formula & space group & system & functional & remark & cell volume per atom [Å^3/atom] & experiment \\
\hline
Ge$_{2}$Te$_{5}$Ti$_{2}$ & P-3m1, No. 164 & - & rev-vdW-DF2 & - & 25.8 & - \\
tetragonal zinc phosphide & - & - & r2SCAN & - & 18.3 & volume = 18.59 Å³/atom (diffraction) \\
CdS$_{3}$Se$_{3}$Zn$_{5}$ & Cm, No. 8 & -0.5% biaxial strain in the (001) plane & SevenNet-0 (machine-learned potential) & - & 22.8 & - \\
La$_{2}$NiO$_{6}$Sn & P2$_{1}$/c, No. 14 & - & PBE & - & 13.3 & - \\
AsBIn$_{2}$P$_{2}$ & Imm2, No. 44 & - & PBEsol & - & 20.8 & - \\
Pd2CoAl & P3m1 & at 2.5 GPa & EAM (force field) & doubtful: it relaxed to a cell whose proportions differ from the given one's by over 8% & 14.1 & - \\
CuZr & Cm & -2% biaxial strain in the (010) plane & PBEsol & - & 16.5 & - \\
wurtzite GaP & P63mc & +2.4% uniaxial strain along [11-20] & PBE & - & 21.2 & unstrained GaP (F-43m): volume = 20.24 Å³/atom (diffraction) \\
HfVNbN3 & Imm2 & - & PET-MAD-S 1.6 (machine-learned potential) & - & 10.5 & - \\
Ni & P6/mmm & - & MACE-MPA-0 (machine-learned potential) & - & 11.0 & Ni (Fm-3m): volume = 10.94 Å³/atom (diffraction) \\
rock-salt scandium nitride & Fm-3m, No. 225 & +2% uniaxial strain along [001] & PBE & - & 11.6 & unstrained ScN (Fm-3m): volume = 11.39 Å³/atom (diffraction) \\
Ti4NbN5 & C2/m & - & PBE & - & 9.8 & - \\